Simulation summary

[rVV10] tetragonal FeTe (space group P4/nmm) (remark: doubtful: the cells may be in different spin or electronic states, so their differences needn't come from the stated change): C44 = 17.37 GPa
[PET-OMat-S (machine-learned potential)] trigonal Al1 As3 Ga1 In1 (space group No. 156): C44 = 28.56 GPa, Poisson's ratio (Voigt–Reuss–Hill average) = 0.262, estimated Vickers hardness (empirical correlation) = 4.858 GPa, longitudinal acoustic velocity (polycrystalline average) = 4.597 km/s, polycrystalline transverse sound velocity = 2.612 km/s, Debye temperature derived from elastic moduli = 293.3 K
[PET-OMAD-S (machine-learned potential)] tetragonal Cd1 Rb1 Sb1 (space group No. 129), on the lattice of KCdSb: C44 = 7.68 GPa, Poisson's ratio (Voigt–Reuss–Hill average) = 0.324, longitudinal acoustic velocity (polycrystalline average) = 2.884 km/s, polycrystalline transverse sound velocity = 1.470 km/s, Debye temperature derived from elastic moduli = 156.1 K
[DFT-PBEsol] rocksalt vanadium nitride (space group No. 225): C44 = 135.2 GPa, Poisson's ratio (Voigt–Reuss–Hill average) = 0.281, longitudinal acoustic velocity (polycrystalline average) = 9.548 km/s, polycrystalline transverse sound velocity = 5.270 km/s, Debye temperature derived from elastic moduli = 857.8 K; vs observed: Debye temperature = 527 K (NaCl type, 298 K, diffraction, X-ray Debye-Waller factors); VN (Fm-3m): C44 = 133 GPa (film, line-focus acoustic microscopy), Poisson's ratio = 0.256 (film, VRH average of measured elastic constants)
[PET-OMat-S (machine-learned potential)] tetragonal Cd1 Fe1 O2 (space group No. 123): C44 = 47.42 GPa, Poisson's ratio (Voigt–Reuss–Hill average) = 0.383, longitudinal acoustic velocity (polycrystalline average) = 5.151 km/s, polycrystalline transverse sound velocity = 2.244 km/s, Debye temperature derived from elastic moduli = 326.5 K
[PET-MAD-S 1.6 (machine-learned potential)] hexagonal Hf3 Ru2 (space group No. 176): C44 = 33.18 GPa, Poisson's ratio (Voigt–Reuss–Hill average) = 0.398, longitudinal acoustic velocity (polycrystalline average) = 3.829 km/s, polycrystalline transverse sound velocity = 1.576 km/s, Debye temperature derived from elastic moduli = 197.3 K
[GFN1-xTB (tight binding)] tetragonal ordered Ge0.25Si0.75 (space group No. 115): C44 = 52.02 GPa, Poisson's ratio (Voigt–Reuss–Hill average) = 0.276, estimated Vickers hardness (empirical correlation) = 6.459 GPa, longitudinal acoustic velocity (polycrystalline average) = 6.913 km/s, polycrystalline transverse sound velocity = 3.849 km/s, Debye temperature derived from elastic moduli = 451.6 K
[DFT-PBEsol] tetragonal Mg1 Sr1 Te2 (space group No. 123): C44 = 16.22 GPa, Poisson's ratio (Voigt–Reuss–Hill average) = 0.255, longitudinal acoustic velocity (polycrystalline average) = 3.854 km/s, polycrystalline transverse sound velocity = 2.210 km/s, Debye temperature derived from elastic moduli = 231.0 K